{"formula": "AgCd3Nb6", "sg": "Amm2, orthorhombic", "xc": "DFT (r2SCAN)", "mean atomic volume [Å³ per atom]": 18.8}
{"formula": "magnesium monoxide", "sg": "Fm-3m, cubic", "case": "+1.5% uniaxial strain along [111]", "lab value": "unstrained MgO (Fm-3m): volume = 9.34 Å³/atom (diffraction)", "xc": "DFT (LDA)", "mean atomic volume [Å³ per atom]": 9.3}
{"formula": "CoGa2Se4", "sg": "I-42m, tetragonal", "xc": "hybrid DFT (HSE06)", "mean atomic volume [Å³ per atom]": 24.2}
{"formula": "Pt2RhZn4", "sg": "I4/mmm, tetragonal", "xc": "OFR2", "mean atomic volume [Å³ per atom]": 15.1}
{"formula": "Ba2O4Pt", "sg": "Pbam, orthorhombic", "xc": "r2SCAN+rVV10", "mean atomic volume [Å³ per atom]": 15.9}
{"formula": "disodium carbonate", "sg": "P63/mcm, hexagonal", "lab value": "Na2CO3 (C2/m): volume = 11.56 Å³/atom (295 K, diffraction)", "xc": "PET-MAD-S 1.6 (machine-learned potential)", "mean atomic volume [Å³ per atom]": 10.7}
{"formula": "Ba6Ge3Pb2Sn", "sg": "C2, monoclinic", "xc": "DFT (r2SCAN)", "mean atomic volume [Å³ per atom]": 37.3}
{"formula": "GaO4ScZn", "sg": "R3m, rhombohedral", "case": "+0.75% biaxial strain in the (0001) plane", "xc": "DFT-PBEsol", "mean atomic volume [Å³ per atom]": 11.3}
{"formula": "Al7Ru", "sg": "Cmmm, orthorhombic", "xc": "hybrid DFT (HSE06)", "mean atomic volume [Å³ per atom]": 15.1}
{"formula": "Li2RbSb", "sg": "Amm2, orthorhombic", "xc": "DFT (LDA)", "mean atomic volume [Å³ per atom]": 28.4}
{"formula": "scandium monoselenide", "sg": "P-6m2, hexagonal", "lab value": "ScSe (Fm-3m): volume = 20.09 Å³/atom (diffraction)", "xc": "HSE12+SOC", "mean atomic volume [Å³ per atom]": 20.4}
{"formula": "Fe2NNiZn", "sg": "P4/mmm, tetragonal", "xc": "PET-OMat-S (machine-learned potential)", "mean atomic volume [Å³ per atom]": 10.9}
{"formula": "As4MgSn2Zn", "sg": "I-4, tetragonal", "case": "+2% biaxial strain in the (100) plane", "xc": "LC-ωPBE", "mean atomic volume [Å³ per atom]": 25.6}
{"formula": "PdIn", "sg": "Pm-3m", "xc": "DFT (LDA)", "mean atomic volume [Å³ per atom]": 16.6}
{"formula": "AsIn4N2P", "sg": "P-42m, tetragonal", "xc": "DFT-PBEsol", "mean atomic volume [Å³ per atom]": 20.6}
{"formula": "K2FeGeTe4", "sg": "I-42m", "case": "+1% uniaxial strain along [001]", "xc": "hybrid DFT (HSE06)", "mean atomic volume [Å³ per atom]": 33.6}